Compound, Space group, System, observed, Method, Remark, Result
orthorhombic Ge1 O4 Sn1, "Cmmm, orthorhombic", -, -, DFT-HSE06, -, calculated smallest direct gap 3.147 eV
orthorhombic B2 Cd1 Co1, "Amm2, orthorhombic", -, -, DFT-PBEsol, doubtful, volume 11 Å³ per atom
rocksalt MgO, -, -, "formation enthalpy = -601.7 kJ/mol (298.15 K, coarse-grained)", DFT (LDA), -, formation energy -3.1 eV per atom
K2SnGeCl6, Pm, +1.5% biaxial strain in the (100) plane, -, PET-OMAD-S (machine-learned potential), -, volume 30 Å³ per atom
orthorhombic Co3 Rh1, "Cmmm, orthorhombic", -, -, revPBE, -, density of states within about 0.2 eV of the Fermi level 1.316 states/eV per atom; mean Fermi velocity 2.839 10⁵ m/s; spin polarisation near the Fermi level -59.78 %; largest spin moment on one atom 1.865 μB
MnMoGe2, P21, +2% biaxial strain in the (001) plane, -, DFT (LDA), -, density of states within about 0.2 eV of the Fermi level 0.689 states/eV per atom; spin polarisation near the Fermi level 1.88 %; largest spin moment on one atom 2.375 μB
monoclinic Nb1 O5 Ta1, "Pm, monoclinic", -, -, DFT-PBEsol, doubtful, electron effective mass 0.69 electron masses
tetragonal Bi1 Ca4 O1 Sb1, "I4mm, tetragonal", -, -, DFT-PBEsol, -, calculated smallest direct gap 1.078 eV
Zr3TaC4, Pm-3m, -, -, DFT-r2SCAN, -, density 8.344 g/cm³; mean distance to the nearest neighbour 2.321 Å; lattice constant a 4.642 Å; mean distance from the Ta site to its 6 nearest neighbours 2.321 Å
rhombohedral Br1 Cs1 F6, "R-3, rhombohedral", "under uniaxial strain of -2.25% in the [0001] direction, other dimensions fixed", -, WC, -, calculated band gap 4.0 eV
CdI2-type HfSe2, -, "(0001)-plane biaxial strain: -3%, cell clamped out of plane", -, DFT (LDA), -, lowest optical phonon at the zone centre (negative if imaginary) 115.7 cm⁻¹
La2AgInSb4, P-4m2, at 1.5 GPa, -, DFT-PBEsol, -, volume 26 Å³ per atom
tetragonal As2 Li2 Mg3 Te1, "P4/mmm, tetragonal", -, -, DFT-PBE, -, density of states within about 0.2 eV of the Fermi level 0.260 states/eV per atom
tetragonal Si3 Sn1, "P-4m2, tetragonal", (001) in-plane biaxial strain of +0.8%, -, MACE-MPA-0 (machine-learned potential), -, lowest optical phonon at the zone centre (negative if imaginary) 110.9 cm⁻¹
omega-Ti, -, -, Ti (P63/mmc): volume = 17.64 Å³/atom (diffraction), MEAM (force field), -, volume 17 Å³ per atom
Cd3ZnS3Se, R3m, -, -, DFT-PBEsol, -, electron effective mass 0.11 electron masses
trigonal Au1 Pt2, "P-3m1, trigonal", -, -, SevenNet-l3i5 (machine-learned potential), -, lowest optical phonon at the zone centre (negative if imaginary) 43.54 cm⁻¹
monoclinic Pd1 Pt3 Si4, "Pm, monoclinic", applied [001]–[100] shear of +1.2%, -, SevenNet-0 (machine-learned potential), -, energy relative to the unstrained cell 0.378 meV/atom; shear stress 0.638 GPa
rocksalt VN, -, -, -, GFN1-xTB (tight binding), without LO-TO splitting, highest zone-center phonon 351 cm⁻¹
hexagonal N2 Nb1 Ta1, "P-6m2, hexagonal", "(0001)-plane biaxial strain: -3.6%, cell clamped out of plane", -, DFT-PBEsol, -, calculated band gap 0.0 eV
Ba2TiZrO6, P4/mmm, at 12 GPa, -, DFT-PBEsol, -, volume 13 Å³ per atom
tetragonal Hf1 O8 Si1 Zr2, "I-42m, tetragonal", -, -, DFT-PBE, -, hole mass (harmonic mean over directions) 2.148 m_e
monoclinic Fe1 P2 S6 V1, "C2, monoclinic", -, -, r2SCANh, -, magnetic moment 0.1 μB per atom
orthorhombic Cu2 Hf1 Zr1, "Pmma, orthorhombic", under 16 GPa, -, DFT-PBEsol, "doubtful: the k-mesh, or the interpolation on it, may be too coarse", density of states at the Fermi level 0.865 states/eV per atom